Computed values

* GaAl3B2N6 (Cm): r2SCAN calculated largest spacing between adjacent energy levels near the Fermi level 4.545 eV, calculated E_gap (HOMO-LUMO) 4.545 eV
* ordered BiSbSe1.5Te1.5 (P1, #1), neutral antisite Te on the Se sublattice (next to 1 Bi and 2 Sb), 30-atom simulation cell: HSE06 calculated largest spacing between adjacent energy levels near the Fermi level 0.389 eV, calculated E_gap (HOMO-LUMO) 0.389 eV
* ordered AlP0.5As0.5 (R3m, #160): HSE06+D3(BJ) calculated largest spacing between adjacent energy levels near the Fermi level 2.050 eV, calculated E_gap (HOMO-LUMO) 2.050 eV
* CaF2 (I4/mmm, #139), O-on-F substitution, 25% O-doped, under -2% (001) epitaxial strain: PBEsol+D3(BJ) calculated largest spacing between adjacent energy levels near the Fermi level 5.662 eV, calculated E_gap (HOMO-LUMO) 0.000 eV; vs expt.: undoped CaF2 (Fm-3m): optical gap 11.11 eV (single crystal, synchrotron normal-incidence reflectance)
* ZrSe2 (P2_1/c, #14): r2SCANh calculated largest spacing between adjacent energy levels near the Fermi level 1.164 eV, calculated E_gap (HOMO-LUMO) 1.164 eV; vs expt.: ZrSe2 (P-3m1): band gap 1.2 eV
* α-cristobalite SiO2, neutral Cu at an interstitial site, 24-atom simulation cell: PBEsol calculated largest spacing between adjacent energy levels near the Fermi level 1.374 eV, calculated E_gap (HOMO-LUMO) 0.000 eV; vs expt.: undoped SiO2 (quartz, P3121): band gap 9.0 eV (approximate)
* ThCN (C2/m, #12), Zr-on-Th substitution, site fraction 1/8: HSE06 calculated largest spacing between adjacent energy levels near the Fermi level 2.335 eV, calculated E_gap (HOMO-LUMO) 2.335 eV
* ordered Sn0.5Ge0.5O (P4/nmm, #129), neutral Li at an interstitial site, 32-atom simulation cell: LDA calculated largest spacing between adjacent energy levels near the Fermi level 0.823 eV, calculated E_gap (HOMO-LUMO) 0.000 eV
* ordered Sn0.2Si0.8C (P3m1, #156): HSE06@PBE calculated largest spacing between adjacent energy levels near the Fermi level 1.466 eV, calculated E_gap (HOMO-LUMO) 1.466 eV
* ordered Ge0.5Si2.5N4 (I-4, #82), neutral interstitial N, 28-atom simulation cell: PBE calculated largest spacing between adjacent energy levels near the Fermi level 1.652 eV, calculated E_gap (HOMO-LUMO) 0.238 eV
* rhombohedral LaAlO3, Fe-on-Al substitution, site fraction 1/8: PBE (remark: doubtful) calculated largest spacing between adjacent energy levels near the Fermi level 1.466 eV; vs expt.: undoped LaAlO3 (perovskite, R-3c): band gap 5.6 eV
* Bi2InSbTe6, atomically thin sheet: HSE03 calculated largest spacing between adjacent energy levels near the Fermi level 0.885 eV, calculated E_gap (HOMO-LUMO) 0.885 eV
* Cd3SeS2 (Imm2), Br substituting for S, 1 in 10: r2SCAN calculated largest spacing between adjacent energy levels near the Fermi level 1.259 eV, calculated E_gap (HOMO-LUMO) 0.000 eV
* YAgF4 (R-3m, #166), neutral Ag vacancy, 24-atom simulation cell: HSE06 calculated largest spacing between adjacent energy levels near the Fermi level 4.105 eV, calculated E_gap (HOMO-LUMO) 0.159 eV, total magnetic moment per cell 1 μB, max. atomic spin moment ms 0.241 μB
* Cd2ZnS3 (P3m1, #156), Al-on-Zn substitution, site fraction 1/4: PBE calculated largest spacing between adjacent energy levels near the Fermi level 1.046 eV, calculated E_gap (HOMO-LUMO) 0.000 eV
* Si2N2O (Cmc21), neutral O vacancy, 40-atom cell: HSE06@PBE calculated largest spacing between adjacent energy levels near the Fermi level 5.736 eV, calculated E_gap (HOMO-LUMO) 5.736 eV
* In3GaO6 (R3), neutral Ga-on-In antisite (site 1 of 3), 40-atom cell: PBEsol calculated largest spacing between adjacent energy levels near the Fermi level 1.292 eV, calculated E_gap (HOMO-LUMO) 1.292 eV
* ScCu2AlO4 (P-3m1, #164), neutral O vacancy (next to 1 Cu and 3 Sc), 32-atom simulation cell: LDA calculated largest spacing between adjacent energy levels near the Fermi level 0.959 eV, calculated E_gap (HOMO-LUMO) 0.959 eV
* KAlGeO4 (P31c, #159): r2SCAN0 calculated largest spacing between adjacent energy levels near the Fermi level 6.718 eV, calculated E_gap (HOMO-LUMO) 6.718 eV
* MoSSe (P-6m2, #187), Cl-on-Se substitution, site fraction 1/8: LDA calculated largest spacing between adjacent energy levels near the Fermi level 0.616 eV, calculated E_gap (HOMO-LUMO) 0.000 eV; vs expt.: MoSSe (Janus 1H monolayer, P3m1): optical gap 1.75 eV (monolayer, 77 K, photoluminescence)
* Zn3STe2 (P3m1): GLLB-SC calculated largest spacing between adjacent energy levels near the Fermi level 0.843 eV, calculated E_gap (HOMO-LUMO) 0.843 eV
* SnC (P6_3mc, #186): PBE+D3(BJ) calculated largest spacing between adjacent energy levels near the Fermi level 0.805 eV, calculated E_gap (HOMO-LUMO) 0.805 eV
* ordered Sn0.5Si0.5O2 (P2_1, #4): PBEsol calculated largest spacing between adjacent energy levels near the Fermi level 3.102 eV, calculated E_gap (HOMO-LUMO) 3.102 eV
* AlIn3N4 (P-43m), Cd substituting for Al, 1 in 4: r2SCAN+rVV10 calculated largest spacing between adjacent energy levels near the Fermi level 0.525 eV, calculated E_gap (HOMO-LUMO) 0.000 eV
* ordered BaHf0.5Zr0.5O3 (P4/mmm, #123), neutral F at an interstitial site, 30-atom simulation cell: r2SCAN calculated largest spacing between adjacent energy levels near the Fermi level 2.993 eV, calculated E_gap (HOMO-LUMO) 0.548 eV
* CaHfO2F2 (R3m, #160), neutral Hf vacancy, 24-atom simulation cell: LDA (remark: doubtful: the moment doesn't fit the electron count, so bands are partly filled on this k-mesh) calculated largest spacing between adjacent energy levels near the Fermi level 5.388 eV, calculated E_gap (HOMO-LUMO) 0.000 eV
* ordered Cd0.5Zn0.5S0.5Se0.5 (P3m1, #156): PBE0 calculated largest spacing between adjacent energy levels near the Fermi level 2.417 eV, calculated E_gap (HOMO-LUMO) 2.417 eV; vs expt.: Cd0.5Zn0.5S0.5Se0.5 (wurtzite, P63mc): band gap 2.43 eV (film, 300 K, optical transmission)
* Zr3Si3N8 (R3, #146), neutral interstitial N, 28-atom simulation cell: r2SCAN0 (remark: doubtful: the k-mesh, or the interpolation on it, may be too coarse) calculated largest spacing between adjacent energy levels near the Fermi level 3.711 eV, total magnetic moment per cell 0.250 μB, max. atomic spin moment ms 0.074 μB
* Bi3SbTe6 (P1, #1), neutral Te vacancy (site 2 of 6), 30-atom simulation cell: LDA calculated largest spacing between adjacent energy levels near the Fermi level 0.296 eV, calculated E_gap (HOMO-LUMO) 0.296 eV
* Mg3Zn3S5Se (P3m1, #156): LDA calculated largest spacing between adjacent energy levels near the Fermi level 1.954 eV, calculated E_gap (HOMO-LUMO) 1.954 eV
* SnS2 (Fd-3m, #227), Al-on-Sn substitution, 25% Al substitution: PBEsol calculated largest spacing between adjacent energy levels near the Fermi level 0.739 eV, calculated E_gap (HOMO-LUMO) 0.000 eV; vs expt.: undoped SnS2 (hexagonal, P-3m1): band gap 2.3 eV
* KTaO3 (P4/mmm), under -1% of biaxial strain in the (001) plane: PBE calculated largest spacing between adjacent energy levels near the Fermi level 2.180 eV, calculated E_gap (HOMO-LUMO) 2.180 eV; vs expt.: unstrained KTaO3 (Pm-3m): band gap 3.5 eV (powder, diffuse reflectance)